Computed values

AlHgZr<sub>2</sub> in #139 / BEEF-vdW / formation energy: -0.21 eV/atom
GeIr in #186 / r²SCAN / formation energy: 0.20 eV/atom; vs observed: GeIr (Pnma): formation enthalpy -66.2 kJ/mol (by direct synthesis calorimetry)
AuCd-type IrMo / RPA@r2SCAN / formation energy: -0.37 eV/atom
Cu<sub>3</sub>Ge<sub>4</sub>O<sub>12</sub>Sr in #204 / MACE-MPA-0 (machine-learned potential) / formation energy: -1.54 eV/atom
Al<sub>2</sub>CoCu in #123 / PET-OMat-S (machine-learned potential) / formation energy: -0.41 eV/atom
GeInMn<sub>2</sub> in #123 / GGA-PBEsol / formation energy: 0.10 eV/atom
Pt<sub>2</sub>Se<sub>3</sub>TaTe<sub>3</sub> in #8 / HSE06+D3(BJ) / formation energy: -0.41 eV/atom
CrMnV<sub>6</sub> in #65 / PET-OMat-S (machine-learned potential) / formation energy: -0.11 eV/atom
In<sub>2</sub>S<sub>5</sub>SeY<sub>2</sub> in #8 / optB88-vdW (remark: doubtful: it includes the strain energy of another functional's geometry) / formation energy: -1.47 eV/atom
AlTa<sub>4</sub>W<sub>5</sub> in #123 / r2SCAN+rVV10 / formation energy: -0.03 eV/atom
Pd<sub>2</sub>Tl<sub>3</sub>Y in #191 / PET-OMAD-S (machine-learned potential) / formation energy: -0.20 eV/atom
NiOBr in Pmmn / DFT-LDA (remark: doubtful: it includes the strain energy of another functional's geometry) / formation energy: -0.84 eV/atom
TaTi3O8 in R-3 / r²SCAN / formation energy: -3.05 eV/atom
Hf3Co2Pt2Si5 in Pmm2 / r²SCAN / formation energy: -0.72 eV/atom
Nb<sub>3</sub>Te<sub>4</sub>V<sub>2</sub> in #8 / GGA-PBEsol / formation energy: -0.35 eV/atom
Cu<sub>2</sub>GeS<sub>4</sub>Zn in #1 / HSE / formation energy: -0.56 eV/atom